Calculated properties

formula; symmetry; experimental value; method; result
ZrSiO4; I41/amd; shear modulus 109 GPa (zircon, single crystal, 298 K, isotropic average, nonmetamict), Young's modulus 165 GPa (zircon, ceramic, 298 K), Poisson's ratio 0.25 (zircon, 298 K), C11 424.3 GPa (zircon, single crystal, 298 K, nonmetamict), C12 75.3 GPa (zircon, 293 K, resonant ultrasound spectroscopy), C13 154.2 GPa (zircon, single crystal, set ii of three); PBE+D3; "isotropic modulus of rigidity 100 GPa; E_iso 260 GPa; isotropic Poisson's ratio 0.298; elastic stiffness constant C11 396 GPa; elastic stiffness constant C12 63.3 GPa; elastic stiffness constant C13 146 GPa"
hexagonal CdS; -; shear modulus 15 GPa (hexagonal, polycrystal, 293 K), Young's modulus 45 GPa, Poisson's ratio 0.364 (isotropic average of measured elastic constants), C11 84.32 GPa (quoted from Bolef et al.), C12 52.08 GPa (hexagonal, single crystal, 298 K), C13 46.2 GPa (hexagonal, single crystal); MS2; "isotropic modulus of rigidity 16.5 GPa; E_iso 45.2 GPa; isotropic Poisson's ratio 0.375; elastic stiffness constant C11 83.5 GPa; elastic stiffness constant C12 51.6 GPa; elastic stiffness constant C13 45.0 GPa"
Mo2BC; Cmcm; Young's modulus 460 GPa (orthorhombic); RPBE; "isotropic modulus of rigidity 181 GPa; E_iso 454 GPa; isotropic Poisson's ratio 0.252; elastic stiffness constant C11 508 GPa; elastic stiffness constant C12 196 GPa; elastic stiffness constant C13 204 GPa"
η-carbide-type Ti4Ni2O; -; Ti4Ni2O (phase not stated): Young's modulus 261.9 GPa (reaction phase in brazed joint, nanoindentation); vdW-DF2; "isotropic modulus of rigidity 61.9 GPa; E_iso 163 GPa; isotropic Poisson's ratio 0.320; elastic stiffness constant C11 236 GPa; elastic stiffness constant C12 109 GPa; elastic stiffness constant C13 109 GPa"
AgAuTe4; P2/c; -; revPBE; "isotropic modulus of rigidity 13.3 GPa; E_iso 32.7 GPa; isotropic Poisson's ratio 0.223; elastic stiffness constant C11 44.8 GPa; elastic stiffness constant C12 12.6 GPa; elastic stiffness constant C13 15.0 GPa"
cubic perovskite BaTiO3; -; "Young's modulus 120 GPa (cubic, ceramic, above Tc), C11 214 GPa (cubic), C12 140 GPa (cubic); BaTiO3 (tetragonal, P4mm): shear modulus 67 GPa (polycrystal, 293 K, isotropic average from single-crystal data), Poisson's ratio 0.332 (polycrystal, 293 K)"; optB88-vdW; "isotropic modulus of rigidity 113 GPa; E_iso 278 GPa; isotropic Poisson's ratio 0.231; elastic stiffness constant C11 301 GPa; elastic stiffness constant C12 107 GPa; elastic stiffness constant C13 107 GPa"
tetragonal TbPO4; -; -; r2SCAN; "isotropic modulus of rigidity 64.7 GPa; E_iso 170 GPa; isotropic Poisson's ratio 0.315; elastic stiffness constant C11 287 GPa; elastic stiffness constant C12 30.9 GPa; elastic stiffness constant C13 102 GPa"
YNi2B2C; No. 139; C11 284 GPa (single crystal, 300 K, ultrasonic time of flight), C12 145 GPa (single crystal, 300 K, ultrasonic time of flight), C13 125 GPa (300 K, ultrasound); PBEsol; "isotropic modulus of rigidity 79.7 GPa; E_iso 211 GPa; isotropic Poisson's ratio 0.324; elastic stiffness constant C11 303 GPa; elastic stiffness constant C12 151 GPa; elastic stiffness constant C13 151 GPa"
rhombohedral Sb; No. 166; shear modulus 20 GPa (trigonal), Young's modulus 77.9 GPa (298 K), Poisson's ratio 0.33 (rhombohedral, polycrystal, derived from measured elastic moduli), C11 99.4 GPa (295 K, quoted from Pace et al.), C12 34.5 GPa (single crystal, 295 K), C13 29.2 GPa (single crystal, 295 K); vdW-DF3-opt2; "isotropic modulus of rigidity 27.3 GPa; E_iso 66.4 GPa; isotropic Poisson's ratio 0.217; elastic stiffness constant C11 95.5 GPa; elastic stiffness constant C12 22.7 GPa; elastic stiffness constant C13 23.2 GPa"
γ-CuBr; -; C11 43.5 GPa, C12 34.9 GPa; optB88-vdW; "isotropic modulus of rigidity 10.1 GPa; E_iso 28.2 GPa; isotropic Poisson's ratio 0.398; elastic stiffness constant C11 53.5 GPa; elastic stiffness constant C12 42.8 GPa; elastic stiffness constant C13 42.8 GPa"
Pt; Fm-3m; shear modulus 62 GPa, Young's modulus 172 GPa (293 K), Poisson's ratio 0.38 (fcc), C11 347 GPa (cubic, single crystal, 298 K), C12 250.7 GPa (cubic, single crystal); PBE+D3; "isotropic modulus of rigidity 62.3 GPa; E_iso 174 GPa; isotropic Poisson's ratio 0.395; elastic stiffness constant C11 343 GPa; elastic stiffness constant C12 244 GPa; elastic stiffness constant C13 244 GPa"
zinc blende SiC; -; shear modulus 186 GPa (β), Young's modulus 430 GPa (β, cubic), Poisson's ratio 0.17 (β), C11 390 GPa (cubic), C12 142 GPa (zinc blende (3C, beta), quoted earlier experiment); HSEsol; "isotropic modulus of rigidity 203 GPa; E_iso 474 GPa; isotropic Poisson's ratio 0.168; elastic stiffness constant C11 421 GPa; elastic stiffness constant C12 147 GPa; elastic stiffness constant C13 147 GPa"
K2SO4; Pnma; shear modulus 17.4 GPa, Young's modulus 44.1 GPa, Poisson's ratio 0.27; rVV10; "isotropic modulus of rigidity 19.2 GPa; E_iso 49.1 GPa; isotropic Poisson's ratio 0.279; elastic stiffness constant C11 69.1 GPa; elastic stiffness constant C12 25.1 GPa; elastic stiffness constant C13 23.1 GPa"
beta-PdH; -; -; optB88-vdW; "isotropic modulus of rigidity 31.3 GPa; E_iso 88.7 GPa; isotropic Poisson's ratio 0.415; elastic stiffness constant C11 191 GPa; elastic stiffness constant C12 166 GPa; elastic stiffness constant C13 166 GPa"
Ti2AlN; No. 194; shear modulus 120 GPa (speed of sound), Young's modulus 285 GPa (polycrystal, resonant ultrasound spectroscopy), Poisson's ratio 0.18 (MAX phase, hexagonal); B3LYP; "isotropic modulus of rigidity 121 GPa; E_iso 290 GPa; isotropic Poisson's ratio 0.203; elastic stiffness constant C11 327 GPa; elastic stiffness constant C12 75.7 GPa; elastic stiffness constant C13 91.5 GPa"
C15 CaAl2; No. 227; Young's modulus 85.5 GPa (nanoindentation), C11 97 GPa; PBE; "isotropic modulus of rigidity 40.5 GPa; E_iso 98.1 GPa; isotropic Poisson's ratio 0.209; elastic stiffness constant C11 111 GPa; elastic stiffness constant C12 28.7 GPa; elastic stiffness constant C13 28.7 GPa"
NaCl-type SrSe; -; -; PBE0; "isotropic modulus of rigidity 29.2 GPa; E_iso 71.9 GPa; isotropic Poisson's ratio 0.229; elastic stiffness constant C11 101 GPa; elastic stiffness constant C12 16.0 GPa; elastic stiffness constant C13 16.0 GPa"
tetragonal CsPb2Br5; I4/mcm; -; r2SCAN+D3; "isotropic modulus of rigidity 10.5 GPa; E_iso 26.1 GPa; isotropic Poisson's ratio 0.248; elastic stiffness constant C11 36.4 GPa; elastic stiffness constant C12 21.5 GPa; elastic stiffness constant C13 9.2 GPa"
Ni2SiO4; No. 227; "shear modulus 106 GPa (spinel, single crystal, 298 K), C11 366 GPa (single crystal, 293 K, Brillouin spectroscopy), C12 155 GPa (single crystal, 293 K, Brillouin spectroscopy); Ni2SiO4 (olivine, Pnma): Poisson's ratio 0.29 (single crystal, 298 K, Hill average of single-crystal constants, Brillouin scattering)"; r2SCAN; "isotropic modulus of rigidity 107 GPa; E_iso 277 GPa; isotropic Poisson's ratio 0.296; elastic stiffness constant C11 375 GPa; elastic stiffness constant C12 152 GPa; elastic stiffness constant C13 152 GPa"
KF; No. 225; shear modulus 16.7 GPa (rock salt, 295 K, Hill average of single-crystal constants, ultrasonic pulse), Young's modulus 41 GPa, Poisson's ratio 0.27 (rock salt, 298 K, Hill average of single-crystal constants, ultrasonic pulse), C11 65.6 GPa (single crystal, 300 K), C12 14.6 GPa (NaCl structure, single crystal, 298 K, adiabatic, ultrasonic); PBE+D3; "isotropic modulus of rigidity 17.9 GPa; E_iso 45.2 GPa; isotropic Poisson's ratio 0.267; elastic stiffness constant C11 70.5 GPa; elastic stiffness constant C12 13.4 GPa; elastic stiffness constant C13 13.4 GPa"
Be; No. 194; shear modulus 150 GPa (polycrystal), Young's modulus 310 GPa (fibre), Poisson's ratio 0.05 (hexagonal), C11 292.3 GPa (single crystal, 298 K, adiabatic), C12 26.7 GPa (single crystal, 298 K, adiabatic), C13 14 GPa (hcp, single crystal, 298 K); RPBE; "isotropic modulus of rigidity 152 GPa; E_iso 320 GPa; isotropic Poisson's ratio 0.0504; elastic stiffness constant C11 303 GPa; elastic stiffness constant C12 27.0 GPa; elastic stiffness constant C13 11.1 GPa"
rutile MnF2; No. 136; shear modulus 30 GPa (single crystal, Voigt-Reuss-Hill average of measured single-crystal constants), Poisson's ratio 0.349 (rutile, 293 K, Hill average of single-crystal constants, pulse ultrasonic), C11 101.9 GPa (295 K, average of earlier room-temperature measurements), C12 82 GPa (single crystal, 200 K, ultrasonic velocity), C13 70.7 GPa (rutile, single crystal, 300 K, ultrasonic velocity); HSEsol; "isotropic modulus of rigidity 31.1 GPa; E_iso 84.4 GPa; isotropic Poisson's ratio 0.358; elastic stiffness constant C11 112 GPa; elastic stiffness constant C12 90.2 GPa; elastic stiffness constant C13 80.4 GPa"
CsSCN; No. 62; -; r2SCAN+D4; "isotropic modulus of rigidity 5.39 GPa; E_iso 14.4 GPa; isotropic Poisson's ratio 0.333; elastic stiffness constant C11 19.6 GPa; elastic stiffness constant C12 7.4 GPa; elastic stiffness constant C13 15.2 GPa"
α-CsPbCl3; -; shear modulus 5.67 GPa (cubic perovskite, single crystal, 323 K, isotropic Hill average from single-crystal elastic constants, ultrasonic pulse), Poisson's ratio 0.373 (cubic perovskite, 323 K, Hill average of single-crystal constants, pulse ultrasonic elastic constants); PBE0; "isotropic modulus of rigidity 9.87 GPa; E_iso 25.9 GPa; isotropic Poisson's ratio 0.311; elastic stiffness constant C11 52.0 GPa; elastic stiffness constant C12 8.3 GPa; elastic stiffness constant C13 8.3 GPa"
Lu2O3; No. 206; shear modulus 69.31 GPa (Mn2O3 type, polycrystal, 293 K, 96% dense, resonance), Young's modulus 200 GPa (ceramic), Poisson's ratio 0.287 (293 K); r2SCAN; "isotropic modulus of rigidity 74.2 GPa; E_iso 192 GPa; isotropic Poisson's ratio 0.294; elastic stiffness constant C11 239 GPa; elastic stiffness constant C12 114 GPa; elastic stiffness constant C13 114 GPa"
CsCl-type LaAg; No. 221; C11 60.3 GPa (270 K, elastic constant measurement), C12 43.2 GPa (270 K, elastic constant measurement); HSE06+D3; "isotropic modulus of rigidity 21.8 GPa; E_iso 58.2 GPa; isotropic Poisson's ratio 0.336; elastic stiffness constant C11 77.2 GPa; elastic stiffness constant C12 50.2 GPa; elastic stiffness constant C13 50.2 GPa"
MgO; Fm-3m; shear modulus 130.3 GPa (periclase, 298 K), Young's modulus 294.7 GPa (ceramic, 298 K, sample density 3.506 g/cm3), Poisson's ratio 0.184 (rock salt, 293 K, Hill average of single-crystal constants, resonance), C11 296.8 GPa (periclase, single crystal, 298 K), C12 92 GPa (single crystal); vdW-DF-cx; "isotropic modulus of rigidity 125 GPa; E_iso 295 GPa; isotropic Poisson's ratio 0.178; elastic stiffness constant C11 287 GPa; elastic stiffness constant C12 85.6 GPa; elastic stiffness constant C13 85.6 GPa"
szomolnokite (FeSO4·H2O); C2/c; -; r2SCAN; "isotropic modulus of rigidity 25.1 GPa; E_iso 64.7 GPa; isotropic Poisson's ratio 0.288; elastic stiffness constant C12 58.4 GPa; elastic stiffness constant C13 33.5 GPa; elastic stiffness constant C44 23.8 GPa"
trigonal LiNbO3; -; shear modulus 66.2 GPa (trigonal, single crystal, 293 K, Hill average of single-crystal constants, adiabatic, resonance), Young's modulus 170 GPa, Poisson's ratio 0.25, C11 203 GPa (trigonal, 298 K), C12 53 GPa (single crystal), C13 75 GPa (trigonal, single crystal, 293 K, ultrasonic); rVV10; "isotropic modulus of rigidity 64.3 GPa; E_iso 163 GPa; isotropic Poisson's ratio 0.263; elastic stiffness constant C11 199 GPa; elastic stiffness constant C12 64.5 GPa; elastic stiffness constant C13 69.8 GPa"
Ni3Si; No. 221; Young's modulus 139.3 GPa; optB88-vdW; "isotropic modulus of rigidity 96.9 GPa; E_iso 252 GPa; isotropic Poisson's ratio 0.300; elastic stiffness constant C11 304 GPa; elastic stiffness constant C12 163 GPa; elastic stiffness constant C13 163 GPa"
α-W; -; shear modulus 160 GPa (isotropic-solid value), Young's modulus 410 GPa (bcc), Poisson's ratio 0.28 (polycrystal, 295 K), C11 522.4 GPa (single crystal, 300 K), C12 199 GPa (single crystal, 298 K); vdW-DF3-opt2; "isotropic modulus of rigidity 154 GPa; E_iso 398 GPa; isotropic Poisson's ratio 0.292; elastic stiffness constant C11 538 GPa; elastic stiffness constant C12 208 GPa; elastic stiffness constant C13 208 GPa"
Ta4AlC3; P63/mmc; shear modulus 132 GPa, Young's modulus 324 GPa, Poisson's ratio 0.23 (β); r2SCAN; "isotropic modulus of rigidity 158 GPa; E_iso 392 GPa; isotropic Poisson's ratio 0.240; elastic stiffness constant C11 486 GPa; elastic stiffness constant C12 136 GPa; elastic stiffness constant C13 143 GPa"